{"compound": "Rb2PdOSe", "space_group": "Imm2", "method": "DFT (LDA)", "harmonic average of the effective mass of holes over crystal directions [m_0]": 1.248}
{"compound": "Cd₂OSe", "space_group": "No. 122", "method": "WC", "average volume per atom [Å³/atom]": 21}
{"compound": "ordered PbGe₀.₄Si₀.₆", "space_group": "No. 160", "method": "DFT (LDA)", "electronic density of states near the Fermi level (within about 0.2 eV) [states/eV per atom]": 0.440}
{"compound": "YHBr₂", "space_group": "No. 194", "system": "+2.4% biaxial strain in the (0001) plane", "method": "DFT (LDA)", "remark": "without LO-TO splitting", "highest-frequency Γ mode without LO–TO splitting [cm^-1]": 1089}
{"compound": "Sc-Ti-Mn compound ScTiMn₄", "space_group": "No. 216", "system": "-3% biaxial strain in the (111) plane", "method": "PET-OMat-S (machine-learned potential)", "remark": "without LO-TO splitting", "highest-frequency Γ mode without LO–TO splitting [cm^-1]": 372}
{"compound": "HfPbGe₂O₈", "space_group": "No. 12", "system": "on the lattice of HfSnGe2O8", "method": "SOGGA11-X", "calculated energy band gap [eV]": 5.3}
{"compound": "NbGa", "space_group": "Cmcm", "system": "-1.5% biaxial strain in the (010) plane", "method": "HSEsol", "mean magnitude of the group velocity on the Fermi surface [10⁵ m/s]": 5.072, "ΔE vs. the undeformed cell [meV atom⁻¹]": 8.219, "average in-plane stress (tensile positive) [GPa]": -5.546}
{"compound": "Co-Al compound CoAl₄", "space_group": "No. 166", "method": "HISS", "calculated energy band gap [eV]": 0.0}
{"compound": "sodium iridium sulfide (NaIrS₂)", "space_group": "No. 166", "method": "DFT-PBEsol", "enthalpy of formation [eV/atom]": -0.7}
{"compound": "LaNi2SbAs", "space_group": "Cmcm", "method": "DFT-r2SCAN", "average volume per atom [Å³/atom]": 19}
{"compound": "Mg₄SnSe₂Te₃", "space_group": "No. 160", "system": "+2% biaxial strain in the (0001) plane", "method": "PET-OMat-S (machine-learned potential)", "lowest ω_opt(Γ) (< 0 if imaginary) [cm^-1]": 41.87}
{"compound": "AgAuAl2O4", "space_group": "P-6m2", "system": "at 10 GPa", "method": "DFT-r2SCAN", "dilatation ΔV/V [%]": -4.783}
{"compound": "Ag2Mg2In2TeSe5", "space_group": "P1", "method": "HISS+SOC", "average volume per atom [Å³/atom]": 28}
{"compound": "La-Ni-Cu compound LaNi₃Cu₂", "space_group": "No. 191", "system": "-1.2% biaxial strain in the (0001) plane", "method": "MS-B86bl", "electronic density of states near the Fermi level (within about 0.2 eV) [states/eV per atom]": 0.593}
{"compound": "indium gallium nitride (InGa₅N₆)", "space_group": "No. 156", "method": "MACE-MPA-0+D3(BJ) (machine-learned potential)", "lowest ω_opt(Γ) (< 0 if imaginary) [cm^-1]": 60.18}
{"compound": "CsPbO₆I", "space_group": "No. 149", "method": "SevenNet-0 (machine-learned potential)", "K0 [GPa]": 29}
{"compound": "Hf-Ti-In compound HfTiIn", "space_group": "No. 129", "system": "on the lattice of HfZrIn", "method": "DFT-r2SCAN", "electronic density of states near the Fermi level (within about 0.2 eV) [states/eV per atom]": 0.957}
{"compound": "Ti-Ni-Pb compound TiNi₂Pb", "space_group": "No. 225", "method": "optB88-vdW", "average volume per atom [Å³/atom]": 15}
{"compound": "Y-Ti-Al compound YTi₂Al₄", "space_group": "No. 139", "method": "DFT-r2SCAN", "average volume per atom [Å³/atom]": 18}
{"compound": "Sc₆Bi₄SeS", "space_group": "No. 12", "method": "WC", "remark": "doubtful: it includes the strain energy of another functional's geometry", "enthalpy of formation [eV/atom]": -1.1}
{"compound": "iridium germanide (IrGe₂)", "space_group": "No. 58", "method": "PET-OMat-S (machine-learned potential)", "lowest ω_opt(Γ) (< 0 if imaginary) [cm^-1]": 60.69}
{"compound": "PoGa₂S₄", "space_group": "No. 87", "method": "DFT (LDA)", "calculated minimum direct band gap [eV]": 1.776}
{"compound": "Sc-Pt-Zn compound ScPt₂Zn", "space_group": "No. 139", "method": "vdW-DF3-opt1", "average volume per atom [Å³/atom]": 15}
{"compound": "AuCu₂PS₄", "space_group": "No. 121", "method": "DFT-r2SCAN", "harmonic average of the effective mass of holes over crystal directions [m_0]": 0.837}
{"compound": "Sr₄P₂ClBr", "space_group": "No. 10", "method": "DFT (LDA)", "harmonic average of the effective mass of holes over crystal directions [m_0]": 0.692}
{"compound": "H₃BOF₄", "space_group": "No. 2", "system": "at 3 GPa", "lab value": "H3BOF4 (P-1): a = 4.758, b = 6.047, c = 6.352 Å (on the paper's own axes)", "method": "r2SCAN+D3(BJ)", "remark": "doubtful: two programs disagree under rVV10", "cell parameter along the b axis [Å]": 5.835, "maximum distance from F to its first-shell neighbors [Å]": 1.594, "dilatation ΔV/V [%]": -10.69}
{"compound": "ScGaAl2N4", "space_group": "Pmm2", "method": "DD-r2SCANH", "calculated energy band gap [eV]": 4.4}
{"compound": "Co2WSi6", "space_group": "C222", "method": "SevenNet-0 (machine-learned potential)", "average volume per atom [Å³/atom]": 13}
{"compound": "cesium palladium hydride (Cs₂PdH₆)", "space_group": "No. 225", "method": "DFT (LDA)", "average volume per atom [Å³/atom]": 18}
{"compound": "calcium palladium fluoride (CaPdF₆)", "space_group": "No. 225", "method": "SevenNet-l3i5 (machine-learned potential)", "lowest ω_opt(Γ) (< 0 if imaginary) [cm^-1]": -66.65}
{"compound": "Ba2Cu2CoO2Se2", "space_group": "I4/mmm", "method": "DFT-PBEsol", "remark": "without LO-TO splitting", "highest-frequency Γ mode without LO–TO splitting [cm^-1]": 445}
{"compound": "ZrTiSe₄Br₄", "space_group": "No. 5", "system": "on the lattice of ZrTiS4Br4", "method": "r2SCANh", "calculated minimum direct band gap [eV]": 1.776}